- SrZrSiO₅ [C2/c, #15]: DFT-r2SCAN gap slope with pressure 19.2 meV/GPa, calculated gap slope with log volume -2.18 eV, calculated least direct gap slope with log volume -1.66 eV, hydrostatic bulk modulus 113 GPa
- InGeWO₆ [P4₂nm, #102]: r²SCAN+U gap slope with pressure 4.7 meV/GPa, calculated gap slope with log volume -1.09 eV, calculated least direct gap slope with log volume -0.90 eV, log moment slope with log volume 0.29, hydrostatic bulk modulus 235 GPa
- C₃₀H₂₈Co₂N₆O₁₀ [P1̄, #2]: r²SCAN+rVV10 gap slope with pressure -9.8 meV/GPa, calculated gap slope with log volume 0.22 eV, calculated least direct gap slope with log volume 0.21 eV, log moment slope with log volume -0.03, hydrostatic bulk modulus 22.1 GPa
- Rb₂ZnF₅ [P4/mmm, #123]: DFT-r2SCAN gap slope with pressure 29.5 meV/GPa, calculated gap slope with log volume -0.70 eV, calculated least direct gap slope with log volume -0.70 eV, log moment slope with log volume 0.11, hydrostatic bulk modulus 23.8 GPa
- PtSeS [P2₁/m, #11]: r²SCAN+rVV10 gap slope with pressure -339 meV/GPa, calculated gap slope with log volume 7.74 eV, calculated least direct gap slope with log volume 5.67 eV, hydrostatic bulk modulus 22.9 GPa
- LiSr₄Si₄N₈F [P4nc, #104]: DFT-r2SCAN gap slope with pressure 54.0 meV/GPa, calculated gap slope with log volume -7.06 eV, calculated least direct gap slope with log volume -7.06 eV, hydrostatic bulk modulus 131 GPa
- C₂H₁₂GaN₂O₁₁P₃ [Cc, #9]: r²SCAN+rVV10 gap slope with pressure 125 meV/GPa, calculated gap slope with log volume -5.26 eV, calculated least direct gap slope with log volume -5.35 eV, hydrostatic bulk modulus 42.0 GPa
- Sr₄Bi₂O [P2₁/m, #11]: r²SCAN+rVV10 gap slope with pressure 91.5 meV/GPa, calculated gap slope with log volume -2.38 eV, calculated least direct gap slope with log volume -2.38 eV, hydrostatic bulk modulus 26.0 GPa
- TlMo₂O₂Cl₇ [Pmmn, #59]: r²SCAN+U+rVV10 gap slope with pressure -77.2 meV/GPa, calculated gap slope with log volume 1.22 eV, calculated least direct gap slope with log volume 1.25 eV, log moment slope with log volume 0.07, hydrostatic bulk modulus 15.7 GPa
- Ba₃Si₂As₄ [C2/c, #15]: r²SCAN+rVV10 gap slope with pressure -36.3 meV/GPa, calculated gap slope with log volume 1.57 eV, calculated least direct gap slope with log volume 2.35 eV, hydrostatic bulk modulus 43.1 GPa
- lithium copper pyrophosphate [C2/c, #15]: DFT-r2SCAN gap slope with pressure 19.6 meV/GPa, calculated gap slope with log volume -0.86 eV, calculated least direct gap slope with log volume -0.84 eV, log moment slope with log volume 0.02, hydrostatic bulk modulus 43.9 GPa
- silver astatide [F4̄3m, #216]: r²SCAN+rVV10 gap slope with pressure -34.0 meV/GPa, calculated gap slope with log volume 1.03 eV, calculated least direct gap slope with log volume 1.03 eV, hydrostatic bulk modulus 30.2 GPa
- CaZr(AsO₄)₂ [I4̄m2, #119]: DFT-r2SCAN gap slope with pressure 42.7 meV/GPa, calculated gap slope with log volume -6.13 eV, calculated least direct gap slope with log volume -5.55 eV, hydrostatic bulk modulus 144 GPa
- AuNbS₃ [P2₁/m, #11]: r²SCAN+rVV10 gap slope with pressure -47.5 meV/GPa, calculated gap slope with log volume 1.88 eV, calculated least direct gap slope with log volume 2.15 eV, hydrostatic bulk modulus 39.7 GPa
- Na₂OsO₄ [P6̄2m, #189]: DFT-r2SCAN gap slope with pressure -6.3 meV/GPa, calculated gap slope with log volume 0.44 eV, calculated least direct gap slope with log volume 0.17 eV, hydrostatic bulk modulus 70.2 GPa; vs lab value: bulk modulus 42.8 GPa (hexagonal, powder, 300 K, high-pressure XRD equation of state)
- YMo₂F₁₁ [Ibam, #72]: r²SCAN+U gap slope with pressure 10.9 meV/GPa, calculated gap slope with log volume -1.10 eV, calculated least direct gap slope with log volume -1.18 eV, log moment slope with log volume 0.10, hydrostatic bulk modulus 101 GPa
- Tm₄(Te₄O₁₀)(SO₄)₄ [P1̄, #2]: DFT-r2SCAN (remark: 4f levels left out) gap slope with pressure -108 meV/GPa, calculated gap slope with log volume 2.68 eV, calculated least direct gap slope with log volume 2.65 eV, hydrostatic bulk modulus 24.9 GPa
- YRhF6 [R-3]: DFT-r2SCAN gap slope with pressure 21.1 meV/GPa, calculated gap slope with log volume -0.29 eV, calculated least direct gap slope with log volume -0.84 eV, hydrostatic bulk modulus 13.7 GPa
- TiCoIrSn [F4̄3m, #216]: DFT-r2SCAN gap slope with pressure 2.4 meV/GPa, calculated gap slope with log volume -0.47 eV, calculated least direct gap slope with log volume -0.25 eV, log moment slope with log volume 0.15, hydrostatic bulk modulus 195 GPa
- CuGaCl4 [P-42c]: DFT-r2SCAN gap slope with pressure 66.8 meV/GPa, calculated gap slope with log volume -0.86 eV, calculated least direct gap slope with log volume -1.01 eV, hydrostatic bulk modulus 12.9 GPa
- SrGaSbO₅ [C2/c, #15]: DFT-r2SCAN gap slope with pressure 78.9 meV/GPa, calculated gap slope with log volume -8.57 eV, calculated least direct gap slope with log volume -8.29 eV, hydrostatic bulk modulus 109 GPa
- CdFe2Br8 [C2/m]: r²SCAN+U+rVV10 gap slope with pressure -147 meV/GPa, calculated gap slope with log volume 1.65 eV, calculated least direct gap slope with log volume 1.45 eV, log moment slope with log volume 0.05, hydrostatic bulk modulus 11.2 GPa
- ZnAl₂VO₆ [C2/c, #15]: r²SCAN+U gap slope with pressure 7.3 meV/GPa, calculated gap slope with log volume -1.01 eV, calculated least direct gap slope with log volume -1.02 eV, log moment slope with log volume 0.12, hydrostatic bulk modulus 139 GPa
- SrScS₂F [P4/mmm, #123]: DFT-r2SCAN gap slope with pressure -13.7 meV/GPa, calculated gap slope with log volume 1.07 eV, calculated least direct gap slope with log volume 0.04 eV, hydrostatic bulk modulus 78.3 GPa